Within HSE06@PBE, InGaAl2O6 (R3) (-3% uniaxial strain along [11-20]) is found to have a calculated energy gap of 4.81 eV. A sheet of As4Se3S3 was studied in GGA-PBE, where its lattice constant b equals 11.72 angstrom, its mean NN distance equals 2.333 angstrom, its height difference Δz between the highest and lowest atoms equals 2.764 angstrom, its shortest As nearest-neighbour distance equals 2.279 angstrom and its first-shell As bond distance (max.) equals 2.456 angstrom. VSn4S9Se (P3m1) (-1.2% biaxial strain in the (0001) plane) was studied in GGA-PBEsol, where its calculated energy gap equals 0.00 eV. Within GGA-PBEsol, BiF3 (Pnma) (+2% biaxial strain in the (001) plane, other dimensions held) is found to have a mean NN distance of 2.327 angstrom, a shortest Bi nearest-neighbour distance of 2.316 angstrom and a first-shell Bi bond distance (max.) of 2.647 angstrom. Pb2GaTaN4 (P4mm) was studied in HSE06@PBE, where its calculated energy gap equals 1.12 eV. Within r2SCAN meta-GGA, K2AgSbBr6 (Fm-3m) is found to have a ΔHf of -1.25 eV per atom. HfZr3CN3 (R3m) (+1% uniaxial strain along [1-100]) was studied in r2SCAN meta-GGA, where its volume per atom equals 12.3 Å³/atom. Within GGA-PBEsol, Cd4SnSiO8 (I-4) (+0.75% uniaxial strain along [001]) is found to have a cell parameter a of 7.611 angstrom, a c lattice constant of 7.010 angstrom, a ρ of 5.925 g/cm3, a mean NN distance of 1.917 angstrom, a shortest Si nearest-neighbour distance of 1.658 angstrom and a first-shell Si bond distance (max.) of 1.658 angstrom. VSi4C5 (Imm2) was studied in MACE-MPA-0 (machine-learned potential), where its frequency of the lowest Γ-point optical mode (negative values denote imaginary frequencies) equals 161.3 cm-1. Within GGA-PBEsol, CuAu-ordered GaInSb2 (P-4m2) is found to have a volume per atom of 31.5 Å³/atom. Hg2CdTe3 (C2) (-1.2% biaxial strain in the (001) plane) was studied in GGA-PBE, where its first-shell Hg bond distance (max.) equals 2.740 angstrom and its lattice strain perpendicular to the (001) planes equals 0.760 %. Within PET-OMAD-S (machine-learned potential), MoC2 (P6222) is found to have a ΔHf of 1.12 eV per atom. Sb2SSe2 (P3m1) (at 3 GPa) was studied in PBE+D3(BJ), where its cell parameter a equals 3.896 angstrom, its c lattice constant equals 9.264 angstrom, its ρ equals 5.911 g/cm3, its mean NN distance equals 2.747 angstrom and its average Sb-site bond length (first coordination sphere) equals 2.782 angstrom. As measured, LiCuO (I4/mmm) has a formation enthalpy of -391.9 kJ/mol (powder, 298 K, oxide melt drop solution calorimetry). LiCuO (I4/mmm) was studied in GGA-PBEsol, where its ΔHf equals -1.21 eV per atom. Within PET-OMAD-S (machine-learned potential), Ga5PAs2Sb2 (R3m) is found to have a Hill-averaged shear modulus GH of 33.01 GPa, a VRH-averaged elastic modulus E of 83.30 GPa, an elastic constant C11 of 106.0 GPa, an elastic constant C12 of 34.53 GPa, an elastic constant C13 of 31.12 GPa and an elastic constant C33 of 119.3 GPa. Nb2Se3 (P21/m) (-1.5% biaxial strain in the (001) plane) was studied in GFN1-xTB (tight binding), where its density of states within about 0.2 eV of the Fermi energy equals 0.890 states/eV per atom, its strain energy per atom equals 1.643 meV per atom and its average in-plane stress (tensile positive) equals -1.356 GPa. Within rev-vdW-DF2+U, Sc2CoFeO6 (R3) is found to have a maximum local spin moment of 4.230 Bohr magnetons. Within r2SCAN meta-GGA, NbZrTa2O8 (P-4m2) (remark: doubtful) is found to have a density of states within about 0.4 eV of the Fermi energy of 0.676 states/eV per atom. Within GGA-PBEsol, a sheet of LuLaTe6 (-1.2% biaxial strain in its plane) is found to have a density of states within about 0.2 eV of the Fermi energy of 0.219 states/eV per atom, a strain energy per atom of 3.957 meV per atom and an average in-plane stress (tensile positive) of -2.610 N/m. Within GGA-PBEsol, W4GaAlC2 (P-6m2) (-1% uniaxial strain along [0001]) is found to have a strain averaged over the two transverse directions of 0.432 %. CoNi3Si8 (Cmmm) (-1% uniaxial strain along [001]) was studied in CHGNet 0.3.0 (machine-learned potential), where its strain energy per atom equals 0.213 meV per atom and its uniaxial stress (tension positive) equals -0.360 GPa. Hg2MgZnS4 (P3m1) (P3m1 order with 40% unlike pairs) was studied in GGA-PBEsol, where its cell parameter a equals 4.018 angstrom, its c lattice constant equals 13.22 angstrom, its ρ equals 5.562 g/cm3 and its mean NN distance equals 2.428 angstrom. Ge2N2O (Cmc21) (+2.4% uniaxial strain along [001], other dimensions held) was studied in PBE+D3, where its calculated energy gap equals 2.45 eV. Within GGA-PBE, TiV2NbO8 (Cmm2) is found to have a net spin moment of 0.25 Bohr magnetons per atom. Within r2SCAN meta-GGA, NiAs-type ZrTe (remark: doubtful) is found to have a ⟨vF⟩ of 3.273 10⁵ m/s. Within GGA-PBEsol, Cd6Hg2S3Se5 (R3m) is found to have a volume per atom of 21.5 Å³/atom. Li2Sr (Fd-3m) (on the lattice of Li2Ca) was studied in r2SCAN meta-GGA (remark: doubtful), where its density of states within about 0.2 eV of the Fermi energy equals 0.849 states/eV per atom. Within rev-vdW-DF2, Ge3Ga2Te6 (R3m) is found to have a ΔHf of -0.15 eV per atom. Within r2SCAN+rVV10, BiFeO3 (R3c) (at 5 GPa) is found to have a calculated energy gap of 1.79 eV. Within r2SCAN+rVV10, VReSe4 (P-6m2) (at 6 GPa) is found to have a net spin moment of 0.20 Bohr magnetons per atom. Within GGA-PBE, Zr2Ni2ZnGe (Amm2) (-2% uniaxial strain along [010]) is found to have a first-shell Zr bond distance (max.) of 3.332 angstrom and a strain averaged over the two transverse directions of 0.560 %. In the lab, Zn2SiO4 (I-42d) shows a = 7.007, c = 6.464 Å (diffraction structure refinement). In the lab, Zn2SiO4 (willemite, R-3) shows a density of 4 g/cm³. Zn2SiO4 phase II was studied in GGA-PBE, where its cell parameter a equals 7.123 angstrom, its c lattice constant equals 6.518 angstrom, its ρ equals 4.476 g/cm3 and its mean NN distance equals 1.751 angstrom.